Calculated properties

When NaCl-type ZnS is calculated with PBE, the structural energy difference relative to the P63mc form is 317.1 meV per atom. When B1 AlN is calculated with PBEsol, the cell volume per atom is 8.3 Å^3/atom. In the lab, AlN (P63mc) shows a volume of 10.43 Å³/atom (diffraction). When trigonal CaIn2Si2O8 [No. 165] is calculated with MACE-MPA-0 (machine-learned potential) (remark: without LO-TO splitting), the maximum zone-center phonon frequency (no LO-TO splitting) is 1052 cm-1. We ran PBEsol on hexagonal TaN [No. 194] (at the lattice parameters of MoN) (remark: without LO-TO splitting) and found that its maximum zone-center phonon frequency (no LO-TO splitting) is 702 cm-1. When trigonal Zr3TiS4Se4 [No. 156] is calculated with PET-MAD-S 1.6+D3(BJ) (machine-learned potential), the B_0 is 36 GPa. We ran SevenNet-0 (machine-learned potential) on orthorhombic Ag2NiSn [No. 59] and found that its wavenumber of the lowest-lying optical phonon at the Brillouin zone centre (negative if imaginary) is 16.85 cm-1. We ran HSE06@PBE on orthorhombic CaTeO4 [No. 63] and found that its computed smallest valence-to-conduction band gap at the same k-point is 4.414 eV. We ran HSEsol on WMoO4 [P-6m2] (+2% biaxial strain in the (0001) plane, other dimensions held) and found that its computed smallest valence-to-conduction band gap at the same k-point is 1.966 eV. When CuAu-ordered InGaSb2 [P-4m2] is calculated with SevenNet-0 (machine-learned potential), the wavenumber of the lowest-lying optical phonon at the Brillouin zone centre (negative if imaginary) is 54.91 cm-1. When tetragonal Cs2SrV4O12 [No. 123] (+3% uniaxial strain parallel to [001]) is calculated with MACE-MPA-0+D3(BJ) (machine-learned potential), the cell volume per atom is 19.5 Å^3/atom. In experiments on unstrained Cs2SrV4O12 (P4/mmm), the volume is 18.40 Å³/atom (diffraction). When HfTi2NiSi4 [Pm] (+1.5% biaxial strain in the (100) plane, other dimensions held) is calculated with SCAN, the computed band gap is 0.00 eV. When SiGe7 [Pmm2] is calculated with PBEsol, the ρ is 4.968 g/cm3, the average nearest-neighbour interatomic distance is 2.428 Å, the lattice parameter a is 3.989 Å, the b is 7.978 Å, the lattice constant c is 5.635 Å and the ⟨d_NN⟩ (Si site, 4-fold coordination) is 2.410 Å. When tetragonal MgAlLuO4 [No. 107] is calculated with MS2 (remark: doubtful: it includes the strain energy of another functional's geometry), the ΔH_f is -2.42 eV per atom. We ran PBE on hexagonal SnGe [No. 186] and found that its wavenumber of the lowest-lying optical phonon at the Brillouin zone centre (negative if imaginary) is 38.21 cm-1. When monoclinic MnPSe3 [No. 5] is calculated with rev-vdW-DF2, the cell volume per atom is 21.7 Å^3/atom. We ran PBEsol on tetragonal MgTa2O6 [No. 136] (-0.8% uniaxial strain parallel to [001]) and found that its mean lateral strain ε_lat is 0.235 %. We ran rev-vdW-DF2 on HgPNI2 [Amm2] (at 4 GPa) and found that its maximum distance from I to its first-shell neighbors is 3.007 Å and its volume strain ε_V is -18.42 %. When Ge3Cl8 [P21/c] (+1.6% uniaxial strain along [010]) is calculated with rev-vdW-DF2, the maximum distance from Ge to its first-shell neighbors is 2.485 Å and the mean lateral strain ε_lat is -0.287 %. We ran PBEsol on AuBiTe2 [P3m1] and found that its density of states N(E) averaged over approximately E_F ± 0.2 eV is 0.289 states/eV per atom and its ⟨v_F⟩ is 4.773 10⁵ m/s. When DyFePt4 [P-6m2] is calculated with PBEsol, the density of states N(E) averaged over approximately E_F ± 0.2 eV is 1.692 states/eV per atom, the spin polarization around the Fermi energy is -56.21 % and the max. atomic spin moment m_s is 4.574 μ_B. When cubic CeO2 (+3% uniaxial strain parallel to [111]) is calculated with PBE, the E(ε) − E(0) is 4.538 meV per atom and the uniaxial normal stress (compression negative) is 3.676 GPa. When orthorhombic Sr2ZrTiO6 [No. 25] is calculated with PBEsol, the cell volume per atom is 13.1 Å^3/atom. When trigonal BaZn2F6 [No. 164] is calculated with PET-MAD-S 1.6+D3(BJ) (machine-learned potential) (remark: without LO-TO splitting), the maximum zone-center phonon frequency (no LO-TO splitting) is 567 cm-1. When 2H-CuAlO2 (under an applied pressure of 12 GPa) is calculated with PBE, the ε_∞ (isotropic average) is 5.851. In experiments on CuAlO2 (R-3m) at ambient pressure, the electronic permittivity is 3.6 (single crystal, along c, refractive index from interference fringes).